DFT results

Within r2SCAN meta-GGA, ordered SnS₀.₂Se₀.₄Te₀.₄ [R3m] is found to have a lowest zone-center optical phonon frequency (negative if imaginary) of 26.02 1/cm.
Within r²SCAN0, In1 Lu1 Se2 [Cm] is found to have a cell volume per atom of 27.9 Å3/atom.
Within PBEsol on HSE06 bands + spin-orbit coupling, ordered Mg₀.₇₅Zn₀.₂₅O [P4/mmm] (-1.5% uniaxial strain along [100]) is found to have a one-third of the trace of the electron mobility tensor at 300 K of 252.3 cm2/V·s, a μe along the stress axis at 300 K of 265.1 cm2/V·s and an average electron mobility perpendicular to the stress at 300 K of 245.9 cm2/V·s.
Cu3 In2 [C2/m] was studied in WC, where its calculated Eg equals 0.00 eV.
Ca3 Ga1 Zn2 [P4/mmm] (-0.5% biaxial strain in the (100) plane) was studied in WC, where its density of states N(E) averaged over approximately EF ± 0.2 eV equals 0.508 states/eV per atom, its elastic strain energy equals 0.289 meV per atom and its mean in-plane stress σ∥ (positive = tensile) equals -0.288 GPa.
Cu1 O1 [P4₂/mmc] (+1.5% biaxial strain in the (100) plane) was studied in PET-MAD-S 1.6 (machine-learned potential) (remark: without LO-TO splitting), where its highest-frequency Γ mode without LO–TO splitting equals 518 1/cm. Measurements on unstrained Cu1 O1 (monoclinic tenorite, C2/c) find a highest zone-centre phonon of 633.5 cm⁻¹ (powder, in situ Raman).
Within HSE06 hybrid DFT, TaVO5 [P-1] is found to have a theoretical density of 6.642 g/cm^3, a nearest-neighbor distance averaged over all atoms of 1.776 Å, a unit cell dimension a of 4.786 Å, a b-axis lattice constant of 5.427 Å, a cell parameter along the c axis of 6.532 Å and a mean nearest-neighbour (NN) distance of tantalum for a coordination number of 6 of 2.004 Å.
Within PET-OMAD-S (machine-learned potential), Ag1 In1 Mg2 S4 [Cm] is found to have a cell volume per atom of 23.1 Å3/atom.
ordered Cd₀.₆Zn₀.₄S₀.₆Se₀.₄ [R3m] was studied in mBEEF, where its enthalpy of formation equals -0.75 eV/atom.
Within DFT (PBEsol), Sc3RuGaAl2Ge2 [Amm2] is found to have a bulk modulus K of 111 GPa.
ordered Zr₀.₅Ti₀.₅Ta₅ [C2/m] was studied in SG4, where its density of states N(E) averaged over approximately EF ± 0.4 eV equals 1.395 states/eV per atom.
Within DFT-LDA, Au1 O2 Rh1 [P6₃/mmc] (remark: without LO-TO splitting) is found to have a highest-frequency Γ mode without LO–TO splitting of 663 1/cm.